Computed values

Calculations on IrSBr [Pmmn, no. 59] with optB86b-vdW yield a density of 7.60 g/cc and an energy above the lowest-energy combination of other phases of 25 meV atom⁻¹.

With r2SCAN meta-GGA, we obtain for ErAgS2 [I41md, no. 109] a density of 6.56 g/cc and an energy above the lowest-energy combination of other phases of 19 meV atom⁻¹.

With r²SCAN+U, we obtain for Mn2BeO4 [I41/amd, no. 141] a total magnetic moment per atom of 0.0 μB per atom.

Calculations on HfUN2 [R-3m, no. 166] with HSE06 hybrid DFT yield an average volume per atom of 13 Å3/atom.

With DFT (PBE), we obtain for CuCs4O4 [C2/m, no. 12] an average volume per atom of 26 Å3/atom.

With DFT (PBE), we obtain for Sn3SrCs4Se9 [R3, no. 146] a density of 4.38 g/cc, an energy above the lowest-energy combination of other phases of 0 meV atom⁻¹ and an energy of cohesion of 3.19 eV per atom.

With DFT (PBE), we obtain for Mo2C [P-3m1] a total magnetic moment per atom of 0.0 μB per atom.

With r²SCAN+rVV10, we obtain for VAg2RbS4 [Ama2, no. 40] a donor d-state share of the VB top or acceptor d-state share of the CB bottom (whichever is smaller) of 24 %.

With r²SCAN+rVV10, we obtain for BiTl3Te3 [Cc, no. 9] a density of 8.47 g/cc, an energy above the lowest-energy combination of other phases of 42 meV atom⁻¹ and an energy of cohesion of 2.76 eV per atom.

With r2SCAN meta-GGA, we obtain for Ti2RaOTe2 [P4/mmm, no. 123] a total magnetic moment per atom of 0.0 μB per atom.

Calculations on InAgRb2F6 [C2/c, no. 15] with r2SCAN meta-GGA yield an E_f of -2.6 eV per atom.

With r2SCAN meta-GGA, we obtain for Ba3MnFe2O9 [P63mc] an average volume per atom of 13 Å3/atom.

Calculations on Li3FeF6 [R-3] (transition: Curie) with r²SCAN linear response yield a Curie-Weiss temperature from linear response of -7 K.

With r2SCAN meta-GGA, we obtain for Au2RuHf2 [I4/mmm, no. 139] a density of 15.82 g/cc, an energy above the lowest-energy combination of other phases of 62 meV atom⁻¹, an energy of cohesion of 5.81 eV per atom and a N(EF) of 0.40 per eV per atom.

With DFT (PBEsol), we obtain for Sr4Lu6O13 [P21/m] (compare: mixture) a band gap calculated with the PBEsol functional of 3.25 eV.

Calculations on Mn2Rb3O8 [R-3m, no. 166] with r2SCAN meta-GGA yield an E_f of -1.7 eV per atom.

With r²SCAN+U, we obtain for MnVF4 [Cmmm] an average volume per atom of 13 Å3/atom.

With r²SCAN+rVV10, we obtain for Ag2SrAs2 [I4/mmm, no. 139] a density of 6.88 g/cc, an energy above the lowest-energy combination of other phases of 43 meV atom⁻¹, an energy of cohesion of 3.41 eV per atom and a N(EF) of 0.37 per eV per atom.

With r2SCAN meta-GGA, we obtain for Lu2O5S [Cc, no. 9] a total magnetic moment per atom of 0.0 μB per atom.

Calculations on RhGe [Pnma] with r2SCAN meta-GGA yield an average volume per atom of 15 Å3/atom. As measured, it has a volume of 15.01 Å³/atom (diffraction).

With r2SCAN meta-GGA, we obtain for Ir4Ni [I4/m, no. 87] a maximum local magnetic moment of 0.70 μ_B, a net magnetization of 0.20 T, a magnitude of the spin polarization at the Fermi level of 23 % and a min(E_non-FM) − EFM of 22 meV per magnetic atom.

With r2SCAN meta-GGA, we obtain for V2KH7 [Amm2, no. 38] a total magnetic moment per atom of 0.0 μB per atom.

Calculations on lead hafnium oxide (PbHfO3) [Cmcm, no. 63] with r²SCAN+rVV10 yield an average volume per atom of 14 Å3/atom. In the lab, PbHfO3 (Pbam) shows a volume of 14.10 Å³/atom (100 K, diffraction).

With DFT (PBE), we obtain for La8Ir3Si3 [R3] a total magnetic moment per atom of 0.0 μB per atom.

Calculations on ZnReSc [P3m1, no. 156] with r2SCAN meta-GGA yield a calculated band gap Eg of 0.0 eV.

With DFT (PBE), we obtain for TiO2 [Pmmn] a calculated minimum direct band gap of 3.01 eV. As measured, TiO2 (anatase, I41/amd) has a smallest direct gap of 3.98 eV (experiment quoted from earlier work).

Calculations on Au2PtK4 [I-42d, no. 122] with HSE06 hybrid DFT yield a calculated band gap Eg of 2.0 eV.

With r2SCAN meta-GGA, we obtain for TiNiNaO4 [P21/m, no. 11] a maximum local magnetic moment of 0.86 μ_B, a net magnetization of 0.14 T and a min(E_non-FM) − EFM of 10 meV per magnetic atom.

Calculations on Pa2BaO6 [R-3m, no. 166] with r2SCAN meta-GGA yield a total magnetic moment per atom of 0.0 μB per atom.

With r²SCAN+U, we obtain for Fe2LiRb4O8 [Pmn21, no. 31] an average volume per atom of 17 Å3/atom.

With r2SCAN meta-GGA, we obtain for Ni4W [I4/m, no. 87] a density of 12.24 g/cc, an energy above the lowest-energy combination of other phases of -7 meV atom⁻¹, an energy of cohesion of 5.38 eV per atom and a N(EF) of 0.87 per eV per atom.

With DFT (PBE), we obtain for ordered EuSe0.5S0.5 [R-3m, no. 166] an E_f of -2.1 eV per atom.